Computed values

Compound; Symmetry; System; experimental value; Method; Result
tetragonal AsB4P2Sb; P-4m2; S_{As}, sublattice concentration 1/8; -; r2SCAN; "lattice parameter a 3.364 Å; c-axis lattice parameter 9.578 Å; average bond length at the dopant site (4 nearest neighbors) 2.033 Å; volume change per atom -0.520 %"
Co3PdNi3; R3; Zn substituting for Pd, 1 in 4; -; r2SCAN; "lattice parameter a 6.642 Å; c-axis lattice parameter 6.158 Å; average bond length at the dopant site (12 nearest neighbors) 2.520 Å; volume change per atom -0.853 %"
hexagonal CaIn3; P6_3/mmc; Sc_{Ca}, sublattice concentration 1/6; -; r2SCAN; "lattice parameter a 6.702 Å; c-axis lattice parameter 5.208 Å; average bond length at the dopant site (12 nearest neighbors) 3.257 Å; volume change per atom -2.293 %"
tetragonal Co9GdSi2; I4_1/amd; -; -; PBEsol; "lattice parameter a 9.535 Å; c-axis lattice parameter 6.188 Å"
Ru2CoAl3; P4/nmm; -; -; r2SCAN; "lattice parameter a 4.145 Å; c-axis lattice parameter 8.839 Å"
tetragonal Ag2InSnTe4; I-42m; Na_{Ag}, sublattice concentration 1/8; -; r2SCAN; "lattice parameter a 6.602 Å; c-axis lattice parameter 13.09 Å; average bond length at the dopant site (4 nearest neighbors) 2.988 Å; volume change per atom 1.433 %"
trigonal Al2NP; P3m1; O_{P} (site 2 of 2), sublattice concentration 1/8; -; r2SCAN; "lattice parameter a 3.444 Å; c-axis lattice parameter 11.44 Å; average bond length at the dopant site (4 nearest neighbors) 2.215 Å; volume change per atom -2.239 %"
rhombohedral H6K2O6Pb; R-3; -; a = 6.625, c = 12.998 Å (single crystal, single-crystal X-ray diffraction); r2SCAN; lattice parameter a 6.647 Å
tetragonal B6Ca2N11PSr8; P4mm; -; -; r2SCAN; "lattice parameter a 7.645 Å; c-axis lattice parameter 7.922 Å"
wolframite-type InO4Ta; -; Ge_{In}, sublattice concentration 1/4; -; r2SCAN; "lattice parameter a 4.838 Å; b lattice parameter 5.731 Å; c-axis lattice parameter 5.174 Å; average bond length at the dopant site (6 nearest neighbors) 2.097 Å; volume change per atom -1.211 %"
orthorhombic MgPt3; Cmmm; Ag_{Pt} (next to 4 Mg and 8 Pt), x_Ag = 2.78%; -; r2SCAN; "lattice parameter a 5.631 Å; b lattice parameter 7.616 Å; c-axis lattice parameter 2.855 Å; average bond length at the dopant site (12 nearest neighbors) 2.807 Å; volume change per atom 0.339 %"
WRu2Al; Fm-3m; -; -; r2SCAN; "lattice parameter a 6.095 Å; ρ_calc 12.11 g/cm^3; mean nearest-neighbour distance 2.639 Å; minimum atomic pair distance r_min 2.639 Å"